Computed values

Crystal & Space group & System & experimental value & Functional & Remark & Result \\
\hline
monoclinic FeHfZrS5 (iron hafnium zirconium sulfide) & C2/m & - & - & HSE06+D3 & - & theoretical bandgap 1.6 eV \\
monoclinic K2SnTe3 (potassium tin telluride) & C2/m & - & K2SnTe3 (Cmce): volume 36.01 Å³/atom (170 K, diffraction) & r2SCAN & - & average volume per atom 45 A^3/atom \\
PtWCl6 & Pmmm & - & - & r2SCAN+rVV10 & - & magnetization M 0.0 μ_B/atom \\
monoclinic intermetallic MnPd(12-1) surface & P2_1/c & - & - & r2SCAN & - & γ_surf 1.5 J/m2 \\
monoclinic K3NaNp2O6 (potassium sodium neptunium oxide) & C2/m & - & - & r2SCAN & - & crystallographic density Dx 5.92 g/cc; cohesive energy of the solid 5.10 eV atom⁻¹ \\
LiBe4P3 & Cm & (011) surface & - & r2SCAN & - & γ_surf 0.6 J/m2 \\
hexagonal Ge2MoN4 & P6_3/mmc & - & - & r2SCAN & - & magnetization M 0.0 μ_B/atom \\
Zn3PtO5 & Pmn21 & - & - & r2SCAN & - & crystallographic density Dx 7.56 g/cc; energy above the lowest-energy combination of other phases 24 meV per atom; cohesive energy of the solid 4.00 eV atom⁻¹ \\
Ti2Co2NiCuIn2 & P-4m2 & - & - & PBEsol & the magnetic order is undecided & maximum local magnetic moment 0.90 μ_B; saturation magnetisation μ_0M_s 0.00 T; abs(P(EF)) 0.00 %; ferromagnetic stabilization energy relative to the lowest competing magnetic order -1 meV per magnetic atom \\
NaBaAlTeO6 & F-43m & - & - & r2SCAN & - & bulk elastic modulus 166 GPa \\
LiNiN & P-6m2 & double counting: fixed, bands: pbesol, kelvin: 600 & - & PBEsol+DMFT at 600 K with a fixed double counting, paramagnetic & - & energy gap from paramagnetic DMFT 0.0 eV; m*/m_band (DMFT) 1.42; coefficient of the T-linear electronic heat capacity per formula unit in DMFT 6.5 mJ/(mol K²); largest long-lived local moment along one axis in paramagnetic DMFT 0.20 μ_B; largest instantaneous local magnetic moment along one axis from DMFT 1.16 μ_B \\
orthorhombic MnCH3PO3·H2O & Pnma & - & - & r2SCAN+rVV10 & - & theoretical bandgap 3.4 eV \\
hexagonal copper chromium disulfide (CuCrS2) & P6_3mc & - & CuCrS2 (R3m): smallest direct gap 1.21 eV (nanostructure, UV-vis-NIR absorption) & HSE06 & - & theoretical Eg (direct) 2.22 eV; crystallographic density Dx 4.51 g/cc \\
orthorhombic Mg2SbI & Cmcm & - & - & r2SCAN+rVV10 & - & crystallographic density Dx 3.81 g/cc; cohesive energy of the solid 2.65 eV atom⁻¹ \\
monoclinic Ag3AlP2 (silver aluminum phosphide) & P2 & - & - & r2SCAN+rVV10 & - & crystallographic density Dx 6.12 g/cc; energy above the lowest-energy combination of other phases 89 meV per atom; cohesive energy of the solid 3.56 eV atom⁻¹; N(EF) 0.15 per eV per atom \\
tetragonal intermetallic Ca2PdGa7 & P-4m2 & - & - & r2SCAN & - & average volume per atom 19 A^3/atom \\
trigonal Si4C4HF & P3m1 & - & - & r2SCAN & - & formation energy from the elements -0.7 eV atom⁻¹ \\
trigonal ZnGa2HfS6 (zinc gallium hafnium sulfide) & P-31m & - & - & r2SCAN+rVV10 & - & average volume per atom 19 A^3/atom \\
TiV2O6 & C2/m & - & - & r2SCAN+U & - & theoretical bandgap 1.2 eV \\
LiMnF4 & P21/c & - & - & r2SCAN+U & - & current spin polarization along the optimal direction 0.00 %; largest altermagnetic splitting between spin-up and spin-down bands 0.00 eV; mean altermagnetic band splitting 0.000 eV; E(lowest non-altermagnetic order) − E(lowest altermagnetic order) -2.1 meV per magnetic atom \\
tetragonal Fr2HgO2 (francium mercury oxide) & I4/mmm & - & - & HSE06 & - & theoretical Eg (direct) 3.24 eV; theoretical SOC-corrected band gap 3.08 eV \\
monoclinic ZrCuSbO5 & Cc & - & - & r2SCAN+rVV10 & - & average volume per atom 12 A^3/atom \\
Zn2Ni2O5 & C2/m & - & - & r2SCAN+U & - & crystallographic density Dx 6.15 g/cc; energy above the lowest-energy combination of other phases 52 meV per atom; N(EF) 0.17 per eV per atom \\
orthorhombic intermetallic Mn2Fe3(110) surface & Cmme & - & - & r2SCAN & - & WF 3.8 eV \\